Compound, Symmetry, System, Functional, Remark, Result, experimental value
ZnCr2Sc, "P4/nmm, No. 129", -, r²SCAN, -, E_f -0.1 eV atom⁻¹, -
SnCs2I4Cl2, "C2/m, No. 12", -, r²SCAN, -, G 5 GPa; Young's modulus 12 GPa, -
CrAlZn3N4, "P1, No. 1", -, r²SCAN, the magnetic order is undecided, total magnetic moment per atom 0.1 μB/atom, -
WPt2O5, "Pm, No. 6", -, r²SCAN, -, E_f -1.3 eV atom⁻¹, -
TiCr2Cu5O8, "C2/m, No. 12", -, r²SCAN+U, -, bulk modulus B0 139 GPa, -
FeMnC(10-12) slab, "P6_3mc, No. 186", spin-unpolarized, PBEsol, -, specific surface energy 3.6 J/m², -
CuTcO3, Cc, -, "r²SCAN linear response, Monte Carlo", -, Néel temperature from linear-response theory 383 K, -
antifluorite Rh2As(100) slab, -, -, r²SCAN, -, specific surface energy 1.8 J/m², -
CsTlGe2Te3, P213, -, r²SCANh, -, calculated VBM–CBM gap 2.0 eV, -
MoNbZrN5, "P2_1, No. 4", -, r²SCAN, -, calculated density 5.46 g/cm^3; ΔE vs. competing phases 59 meV atom⁻¹; cohesive energy per atom 6.20 eV atom⁻¹, -
RuZrP2, "P6_3/mmc, No. 194", -, r²SCAN+rVV10, -, E_f -0.8 eV atom⁻¹, -
orthorhombic ZnGeN2, "Pna2_1, No. 33", -, HSE06, -, mean atomic volume 11 Å3/atom, volume = 11.40 Å³/atom (diffraction)
Ni3V2Si, "P6_3/mmc, No. 194", -, r²SCAN, -, mean atomic volume 12 Å3/atom, -
LaMg2GaO5, P-1, -, r²SCAN, -, mean atomic volume 12 Å3/atom, -
NiTlCs2Cl6, "P4/mmm, No. 123", -, r²SCAN+rVV10, -, calculated density 4.45 g/cm^3; ΔE vs. competing phases 54 meV atom⁻¹; cohesive energy per atom 3.28 eV atom⁻¹, -
ZrInCuTe4, "Pm, No. 6", -, r²SCAN+rVV10, -, calculated density 5.88 g/cm^3; ΔE vs. competing phases 128 meV atom⁻¹; cohesive energy per atom 3.77 eV atom⁻¹; N(EF) 0.21 per eV per atom, -